First-principles data

Within GGA-PBEsol, BeCuAuSiSe4 (space group I-4) (remark: doubtful: the gap is so narrow that the bands may be inverted) is found to have a hole effective mass (harmonic mean over directions) of 0.113 m₀.
Within HSE, BaAgZn<sub>2</sub>Ga (space group Imm2) (remark: doubtful: it includes the strain energy of another functional's geometry) is found to have a ΔH<sub>f</sub> of -0.2 eV per atom.
Within r²SCAN, Ag<sub>3</sub>NbS<sub>2</sub>TeSe (space group Cm) is found to have a cell volume per atom of 29 Å³/atom.
La1 O8 Sc1 Ta2 (space group C2, monoclinic) was studied in GGA-PBEsol (remark: without LO-TO splitting), where its top zone-centre optical mode equals 789 1/cm.
Within GGA-PBEsol, FeTaF<sub>6</sub> (space group Fm-3m) is found to have a cell volume per atom of 16 Å³/atom.
In<sub>2</sub>Al<sub>2</sub>AsSb<sub>3</sub> (space group P-4m2) was studied in MS1, where its ΔH<sub>f</sub> equals -0.2 eV per atom.
Within HSE06+D3(BJ), HfZrTa2Se8 (space group C2/m) is found to have a calculated E<sub>gap</sub> of 0.0 eV.
Within MACE-MPA-0 (machine-learned potential), Fe<sub>3</sub>Cu (space group I4/mmm) (remark: without LO-TO splitting) is found to have a top zone-centre optical mode of 204 1/cm.
Mg2Cd3ZnO6 (space group C2) was studied in PBEsol0, where its bulk modulus equals 99 GPa.
Within GGA-PBEsol, GaBNP (space group P3m1) (-2.4% biaxial strain in the (0001) plane) is found to have an effective mass of electrons of 0.24 m₀.
Within PET-OMat-S (machine-learned potential), MnBeZn2O4 (space group I-42m) (-2.4% uniaxial strain along [110], other dimensions held) is found to have a minimum optical phonon frequency ω<sub>min</sub> at the Γ point (imaginary modes negative) of 141.2 1/cm.
α-lithium iodate (-0.8% biaxial strain in the (0001) plane) was studied in GGA-PBEsol, where its minimum optical phonon frequency ω<sub>min</sub> at the Γ point (imaginary modes negative) equals 117.3 1/cm, its Tr(κ<sub>L</sub>)/3 at 300 K equals 2.687 W/mK, its phonon thermal conductivity κ<sub>ph</sub> in the plane normal to c at 300 K equals 2.566 W/mK, its c-axis κ<sub>lat</sub> at 300 K equals 2.928 W/mK and its average lattice thermal conductivity of the isotopically pure crystal at 300 K equals 2.692 W/mK. When unstrained LiIO3 (P63) is measured, the thermal conductivity is 0.65 W/(m K) (along c, 300 K), the thermal conductivity is 1.27 W/(m K) (in the basal plane, 298 K) and the thermal conductivity is 0.65 W/(m K) (along c, 298 K).
Within DD-PBE0, CsAlF<sub>4</sub> (caesium tetrafluoroaluminate) (space group P4/mmm) is found to have a calculated E<sub>gap</sub> of 12.7 eV.
AuAsO<sub>2</sub> (space group P2<sub>1</sub>/m) was studied in optB88-vdW, where its calculated E<sub>gap</sub> equals 1.1 eV.
Within r²SCAN, chalcopyrite silver aluminum ditelluride (-0.8% uniaxial strain along [110]) is found to have a strain energy of 0.293 meV atom⁻¹ and a stress along the uniaxial loading direction (positive for tension) of -0.384 GPa.
Within r²SCAN, Al<sub>2</sub>NP (space group R3m) (-4.5% biaxial strain in the (0001) plane, other dimensions held) is found to have a mean distance to the closest neighbouring atom of 1.979 Å, a shortest bond length from P to its first coordination sphere of 2.201 Å and a longest P–X distance (X = first-shell neighbor) of 2.292 Å.